Simulation summary

Crystal & Symmetry & Case & Functional & Remark & Result & measured \\
\hline
YTaS4 & P-4m2 & - & GGA-PBEsol & - & lowest optical phonon at the zone centre (negative if imaginary) -76.80 cm⁻¹ & - \\
calcium cadmium phosphide (CaCd$_{2}$P$_{2}$) & P$\bar{3}$m1 & ε_[11$\bar{2}$0] = -1.6%, uniaxial & GGA-PBEsol & - & energy relative to the unstrained cell 2.023 meV/atom; uniaxial stress, positive in tension -1.748 GPa & - \\
indium aluminum phosphide (InAl$_{5}$P$_{6}$) & Cm & - & r²SCAN & - & density 2.825 g/cm³; mean distance to the nearest neighbour 2.378 Å; lattice constant a 20.38 Å; lattice constant b 3.922 Å; lattice constant c 6.793 Å; β of the conventional cell 109.5 ° & - \\
barium titanium lead oxide (Ba$_{2}$TiPbO$_{6}$) & P4/mmm & - & HSE & - & computed band gap 2.01 eV & - \\
Sb$_{2}$O$_{2}$Te & R3m & - & GGA-PBEsol & doubtful: the gap is so narrow that the bands may be inverted & electron effective mass 0.32 electron masses & - \\
alpha-beryllium sulfate & - & ε_[110] = -3%, uniaxial & HSE06+D3(BJ) & - & computed band gap 9.08 eV & - \\
potassium lanthanum aluminum telluride (K$_{2}$LaAlTe$_{4}$) & C2/m & - & GGA-PBE & - & volume 35.9 Å³ per atom & - \\
t-tellurium & - & (0001) in-plane biaxial strain of -2% & r2SCAN+D4 & without LO-TO splitting & highest zone-center phonon 136 cm⁻¹ & unstrained Te (trigonal, P3121): highest zone-centre phonon = 140 cm⁻¹ (300 K, Raman scattering) \\